Compound	Space group	Case	Method	Remark	Result	observed
RbMgAuS2	Cmme, No. 67	-	DFT (PBEsol)	without LO-TO splitting	top zone-centre optical mode 370 1/cm	-
ScTiB4	P6/mmm, No. 191	-	PET-MAD-S 1.6 (machine-learned potential)	-	lowest zone-center optical phonon frequency (negative if imaginary) 281.5 1/cm	-
Rb2HOCl	P21/m	-	r2SCAN meta-GGA	-	ε_s 6.0	-
Ga6Sb3Se2S	C2/m	-	HISS	-	V/N 21.3 Å³ per atom	-
HfMoC	Fmmm	-	r2SCAN meta-GGA	-	formation enthalpy -0.05 eV/atom	-
NbNiPt2	Pmmn, No. 59	-	optB86b-vdW	-	formation enthalpy -0.62 eV/atom	-
BaAgAl2	R-3m, No. 166	-	PET-OMat-S (machine-learned potential)	-	V/N 27.3 Å³ per atom	-
Ta2W3Nb2	R-3m, No. 166	-	optB88-vdW	-	calculated band gap E_g 0.00 eV	-
MnFe3Ni2Ge2	Fmmm	-	r2SCAN meta-GGA	-	lowest zone-center optical phonon frequency (negative if imaginary) 104.8 1/cm	-
MnCo	Pmma, No. 51	at a pressure of 8 GPa	HSE06 hybrid DFT	-	V/N 9.6 Å³ per atom	-
α-ZnP2	-	-2.25% strain applied along the [001] axis	r2SCAN+D3(BJ)	-	mean high-frequency relative permittivity 9.066; orientationally averaged refractive index in the long-wavelength limit 3.011	unstrained ZnP2 (P41212): refractive index 3.28 (single crystal, at 632.8 nm, in the basal plane, 293 K)
cinnabar (HgS)	P3_221, No. 154	under biaxial strain of +1.6% in the (11-20) plane, other dimensions fixed	rVV10	-	lowest zone-center optical phonon frequency (negative if imaginary) 34.06 1/cm	-
MgAgCl3	R-3, No. 148	+4.5% (0001) biaxial strain	PBEsol+D3(BJ)	-	avg. in-plane stress (+ = tension) 3.400 GPa	-
GdCoSi	P4/nmm	-	SevenNet-0 (machine-learned potential)	-	V/N 17.8 Å³ per atom	-
HfTiSi2O8	I-4m2	-	DD-PBE0	-	calculated band gap E_g 4.55 eV	-
Hf4AlSnC2	P-6m2, No. 187	-	DFT (PBEsol)	-	bulk modulus 147 GPa	-
Cu2AlGaI8	C2, No. 5	-	PET-MAD-S 1.6 (machine-learned potential)	-	G_Hill 7.75 GPa; VRH Young's modulus 18.73 GPa; ω_max(Γ) of the simulation cell 328.6 1/cm; ΔH_mix relative to CuGaI4 (I-4) and CuAlI4 (I-4) -0.221 meV atom⁻¹; ν (Hill average) 0.208; polycrystalline P-wave velocity 2.129 km/s	-
Cs2OsO2F4	C2/m, No. 12	-	DFT (PBEsol)	without LO-TO splitting	top zone-centre optical mode 927 1/cm	-
Y2BC3	Imm2, No. 44	-	MACE-MPA-0 (machine-learned potential)	-	V/N 10.2 Å³ per atom	-
cristobalite-type AlPO4	I-4, No. 82	+0.75% strain applied along the [100] axis	DFT-LDA	-	strain energy E_s 0.103 meV atom⁻¹; uniaxial stress (+ tensile, − compressive) 0.256 GPa	-
GaIn6P2As5	R3m, No. 160	-	HSE06 hybrid DFT	-	calculated direct band gap 0.545 eV	-
In3AlP2Sb2	Pm, No. 6	-	MACE-MPA-0 (machine-learned potential)	-	bulk modulus 56 GPa	-
PtAlO4	Cmmm, No. 65	-	DFT (PBEsol)	-	lowest zone-center optical phonon frequency (negative if imaginary) 148.3 1/cm; electron-phonon coupling strength λ 0.114; electronic mean free path at T = 300 K 16.73 nm	-
wurtzite ZnS	-	-	r2SCAN+D3(BJ)	-	V/N 19.3 Å³ per atom	volume 19.81 Å³/atom (diffraction)